Calculated properties

LDA gives β-Ga2O3 a total (electronic + ionic) dielectric constant of 11.4. Measurements on it find a static permittivity of 10 (approximate). r2SCAN, with HSE06's ε∞ gives thortveitite-type Mn2P2O7 (space group C2/m) a total (electronic + ionic) dielectric constant of 9.4. Experimentally, it has a static permittivity of 7.34 (ceramic, microwave frequency). HSE06+D3 gives MgAl2O4 spinel (space group Fd-3m) a total (electronic + ionic) dielectric constant of 7.6. Experiment gives MgAl2O4 (Fd-3m) a static permittivity of 8.18 (spinel). RPBE predicts that wurtzite BeO (space group P6_3mc) has a total (electronic + ionic) dielectric constant of 7.6. Experimentally, BeO (P63mc) has a static permittivity of 6.5 (ceramic, at 1 MHz). LDA gives cristobalite-type BPO4 (space group I-4) a total (electronic + ionic) dielectric constant of 4.8. LDA gives scheelite-type NaIO4 a total (electronic + ionic) dielectric constant of 10.2. When it is measured, the static permittivity is 6.3 (scheelite structure, polycrystal, 298 K). r2SCANh gives rock-salt SrS (space group Fm-3m) a total (electronic + ionic) dielectric constant of 10.2. Experimentally, it has a static permittivity of 9.4. PBE+D3 gives montebrasite (LiAl(PO4)(OH)) a total (electronic + ionic) dielectric constant of 7.3. PBE0 gives CaFeSi2O6 (space group C2/c) a total (electronic + ionic) dielectric constant of 9.2. Measurements on CaFeSi2O6 (C2/c) find a static permittivity of 8.99 (hedenbergite, diopside type). r2SCAN+rVV10 predicts that orthorhombic SnS (space group Pnma) has a total (electronic + ionic) dielectric constant of 27.6. In the lab, SnS (Pnma) shows a static permittivity of 32 (orthorhombic, distorted NaCl). PBEsol predicts that wurtzite ZnO (space group P6_3mc) has a total (electronic + ionic) dielectric constant of 10.4. As measured, ZnO (P63mc) has a static permittivity of 8.5 (300 K). revPBE+D3 predicts that B4C (space group Cm) has a total (electronic + ionic) dielectric constant of 8.3. Measurements on B4C (rhombohedral, R-3m) find a static permittivity of 10. HSEsol predicts that K2Mo3O10 (space group C2/c) has a total (electronic + ionic) dielectric constant of 9.1. When it is measured, the static permittivity is 5.6 (ceramic, microwave, sintered at 520 C). r2SCAN+D4 gives Bi4O3(BO3)2 (space group P2_1/c) a total (electronic + ionic) dielectric constant of 40.0. LDA gives Nd2Ti2O7 (space group P21) a total (electronic + ionic) dielectric constant of 34.7. In experiments on Nd2Ti2O7 (P21), the static permittivity is 36 (ceramic, microwave frequency). PBE+D3 gives tremolite (Ca2Mg5Si8O22(OH)2) a total (electronic + ionic) dielectric constant of 6.9. When it is measured, the static permittivity is 8 (tremolite, 298 K). revPBE predicts that LiBaF3 (space group Pm-3m) has a total (electronic + ionic) dielectric constant of 27.9. In experiments on LiBaF3 (Pm-3m), the static permittivity is 11.71 (cubic). revPBE+D3 gives spinel CdCr2O4 (space group Fd-3m) a total (electronic + ionic) dielectric constant of 11.8. HSE06 predicts that scheelite-type SrMoO4 (space group I4_1/a) has a total (electronic + ionic) dielectric constant of 9.6. Experimentally, it has a static permittivity of 9.49 (ceramic, microwave frequency). r2SCAN+D4 predicts that zircon-type YVO4 has a total (electronic + ionic) dielectric constant of 11.0. Experiment gives it a static permittivity of 11.03 (polycrystal, microwave TE01δ resonator). r2SCAN gives chalcopyrite AgGaS2 (space group I-42d) a total (electronic + ionic) dielectric constant of 9.0. When AgGaS2 (I-42d) is measured, the static permittivity is 8.37 (chalcopyrite). BLYP gives orthorhombic LiCuVO4 (remark: it relaxed far from the starting structure) a total (electronic + ionic) dielectric constant of 10.5. When it is measured, the static permittivity is 7.4 (single crystal, along a, 2 K, linear background of quasi-static polarisation loops). B3LYP gives alpha-Al2O3 (space group R-3c) a total (electronic + ionic) dielectric constant of 10.6. As measured, it has a static permittivity of 9.4 (96% alumina ceramic). HSE06 predicts that LiI (space group Fm-3m) has a total (electronic + ionic) dielectric constant of 22.4. In experiments on it, the static permittivity is 16.85. PBEsol predicts that BaEr2ZnO5 (space group Pnma) has a total (electronic + ionic) dielectric constant of 19.8. As measured, it has a static permittivity of 16.3 (ceramic, at 9.9 GHz). PBEsol gives K2Mo2O7 (space group P-1) a total (electronic + ionic) dielectric constant of 11.9. In experiments on it, the static permittivity is 9.8 (ceramic, 298 K, microwave frequency, 94.1% dense, cold sintered at 120 C). LDA predicts that chalcopyrite ZnSiAs2 (space group I-42d) has a total (electronic + ionic) dielectric constant of 14.4. RPBE predicts that CdCl2-type NiI2 (space group R-3m) has a total (electronic + ionic) dielectric constant of 6.9. In experiments on it, the static permittivity is 8 (in the basal plane, infrared reflectivity). PBE0 predicts that cubic SrF2 (space group Fm-3m) has a total (electronic + ionic) dielectric constant of 7.1. Experiment gives it a static permittivity of 6.5 (300 K, at 500 Hz-100 GHz). BLYP gives diopside (CaMgSi2O6) (space group C2/c) a total (electronic + ionic) dielectric constant of 8.9. In the lab, CaMgSi2O6 (C2/c) shows a static permittivity of 8.3 (monoclinic C2/c, ceramic, at 8-12 GHz, corrected for porosity). HSE06 gives Sr5Nb4O15 (space group P-3c1) a total (electronic + ionic) dielectric constant of 80.2. When Sr5Nb4O15 (P-3c1) is measured, the static permittivity is 40 (polycrystal, 93% dense, microwave resonator). HSE06+D3 gives corundum-type Mg4Nb2O9 a total (electronic + ionic) dielectric constant of 12.5. As measured, it has a static permittivity of 11 (ceramic, microwave frequency).